DFT results

| Crystal | Symmetry | System | Theory | Volume [Å³ per atom] | experiment |
|---|---|---|---|---|---|
| Cd1 Se3 Zn2 | Imm2, No. 44 | - | optB86b-vdW | 24.9 | - |
| Pt3CuAl2 | P3m1 | +1.2% biaxial strain in the (0001) plane | PET-MAD-S 1.6 (machine-learned potential) | 14.9 | - |
| Au1 Ca2 Pt1 | Amm2, No. 38 | - | DFT-r2SCAN | 23.9 | - |
| Cu3 O4 Zn1 | Pmm2, No. 25 | - | r2SCAN+rVV10 | 10.5 | - |
| Cs3 K1 Mo1 O8 W1 | P3m1, No. 156 | - | AM05 | 21.6 | - |
| Co1 Mn1 Ni2 | R-3m, No. 166 | - | DFT-PBEsol | 10.3 | - |
| B2 VRu | Pm-3m, No. 221 | +1.5% uniaxial strain along [111] | PET-OMAD-S (machine-learned potential) | 13.2 | unstrained VRu (Pm-3m): volume = 13.50 Å³/atom (diffraction) |
| Mg2LaZn2 | I4/mmm | - | HISS+SOC | 23.4 | - |
| MgCd3S3Se | P3m1 | - | optB88-vdW | 26.3 | - |
| FrYTe2 | P63/mmc | - | DFT-PBEsol | 38.5 | - |
| Rb1 Sb1 Sr1 | P4/nmm, No. 129 | - | DFT-PBEsol | 44.4 | - |
| Ga4 Sc1 Ti2 | I4/mmm, No. 139 | - | DFT-PBEsol | 16.4 | - |
| B1 Ga3 P4 | P-4m2, No. 115 | - | DFT-HSE06 | 18.0 | - |
| NaAlSe2 | P-3m1 | - | PET-OMat-S (machine-learned potential) | 21.6 | NaAlSe2 (C2/c): volume = 24.88 Å³/atom (diffraction) |
| FeCoNiPt | Pmmm | - | DFT-PBEsol | 11.9 | - |
| B2 nickel monoaluminide | - | -1% uniaxial strain along [110] | PET-MAD-S 1.6 (machine-learned potential) | 11.7 | unstrained NiAl (Pm-3m): volume = 11.96 Å³/atom (diffraction) |
| SrMn2P2 | P-3m1 | - | PET-OMat-S (machine-learned potential) | 18.2 | - |
| lead(IV) sulfide | I4/mcm, No. 140 | - | r2SCAN0 | 23.6 | - |
| Au1 Mg3 Pt2 | P4/mmm, No. 123 | - | r2SCAN+SOC | 16.0 | - |
| S5 Se3 W4 | P3m1, No. 156 | - | HSE06+D3(BJ) | 17.5 | - |
| As2 Ga7 Sb5 | R3m, No. 160 | - | DFT-PBEsol | 26.8 | - |
| Pb4 S4 Se1 Sn1 | R-3m, No. 166 | +2% biaxial strain in the (0001) plane | GAM | 29.8 | - |
| Ga2 S1 Se1 Te1 | Cm, No. 8 | - | DFT-PBEsol | 25.7 | - |
| P2 S3 Sb2 | R-3m, No. 166 | - | HSE06+D3(BJ) | 19.4 | - |
| Nb1 V2 W5 | I4/mmm, No. 139 | - | PET-OMAD-S (machine-learned potential) | 15.2 | - |
| B2 Ba1 S5 Sr1 | P1, No. 1 | - | DFT-r2SCAN | 26.9 | - |
| Al2 Co1 Fe1 | Fm-3m, No. 225 | at 5 GPa | DFT-r2SCAN | 11.1 | - |
| Cd1 Cu2 Ge1 Se2 Te2 | Fmm2, No. 42 | - | DFT-r2SCAN | 25.8 | - |
| At3 Cs1 Rb2 | P-3m1, No. 164 | +0.5% biaxial strain in the (0001) plane | DFT-PBEsol | 54.6 | - |
| Li1 Se1 | P-1, No. 2 | - | DFT-HSE06 | 21.0 | - |
| Cu1 La1 Y4 | P4/mmm, No. 123 | - | optB86b-vdW | 28.4 | - |
| Au2CuSn | R3m | -1.5% biaxial strain in the (10-10) plane | DFT-HSE06 | 18.9 | - |